Computed values

Formula & Space group & System & Method & Remark & Result & expt. \\
\hline
InTaS2Se2 & No. 14 & (001) slab, 6.3 Å film & GGA-PBEsol & - & surface formation energy 0.31 J/m2 & - \\
BiSbSeTe2 & No. 6 & 2D sheet, 2 layers & PBE+D3(BJ) & doubtful & CBM depth below vacuum 4.40 eV & - \\
LaAuGe & No. 186 & neutral germanium vacancy (V_Ge), 24-atom cell, from the pure elements & GGA-PBEsol & doubtful: it includes the strain energy of another functional's geometry & formation energy 2.59 eV & - \\
Co3NiSi2 & No. 6 & - & MACE-MPA-0 (machine-learned potential) & - & Hill-averaged shear modulus G_H 97.61 GPa; aggregate Young's modulus Y (VRH) 255.8 GPa; highest zone-center phonon frequency of the computed cell 384.1 cm^-1; ν_H 0.310; longitudinal wave velocity of the polycrystalline aggregate 6.846 km/s; transverse elastic wave velocity in the polycrystal 3.591 km/s & - \\
ordered Zn0.25Hg0.75S & No. 215 & - & PET-OMat-S (machine-learned potential) & - & E_form -0.29 eV/atom & - \\
K3P & P63/mmc & (0001) surface, 15.2 Å film & GGA-PBEsol & - & calculated bandgap 0.24 eV & - \\
orthorhombic NiGe & Pnma & - & GGA-PBE & doubtful: it includes the strain energy of another functional's geometry & E_form -0.30 eV/atom & - \\
CuPt-ordered InAlP2 & R3m & (11-20) surface, 6.1 Å film & GGA-PBE & - & calculated minimum direct band gap 0.679 eV & Al0.5In0.5P (alloy, F-43m): smallest direct gap 2.69 eV (film, 5 K) \\
LiNbO3-type MgSiO3 & - & - & MACE-MPA-0 (machine-learned potential) & - & bulk modulus B 216 GPa & MgSiO3 (ilmenite): bulk modulus 212 GPa (isothermal) \\
rock-salt SrTe & Fm-3m & (110) surface, 9.4 Å film & GGA-PBEsol & - & ionization potential (IP) 4.26 eV & - \\
TaRuN & No. 129 & - & GGA-PBE & without LO-TO splitting & highest phonon wavenumber at q = 0 (without LO–TO splitting) 552 cm^-1 & - \\
Ta2NbGe6 & No. 21 & - & MACE-MPA-0 (machine-learned potential) & - & E_form -0.28 eV/atom & - \\
Janus SnSSe & P3m1 & - & optB88-vdW & - & calculated bandgap 0.69 eV & SnSSe (alloy, P-3m1): band gap 1.59 eV (nanostructure, diffuse reflectance) \\
Co3PdSi4 & No. 146 & neutral silicon vacancy (V_Si) (next to 6 Co, 1 Pd and 6 Si), 32-atom cell & GGA-PBEsol & doubtful & DOS within ~0.4 eV of E_F 0.360 states/eV per atom & - \\
Mg3SSe2 & No. 164 & (10-10) slab, 13.1 Å film & LDA & doubtful: it includes the strain energy of another functional's geometry & surface formation energy 1.25 J/m2 & - \\
ordered Sn0.5Ge0.5Se0.5Te0.5 & No. 8 & (010) slab, 6.3 Å film & GGA-PBEsol & - & calculated bandgap 0.46 eV & - \\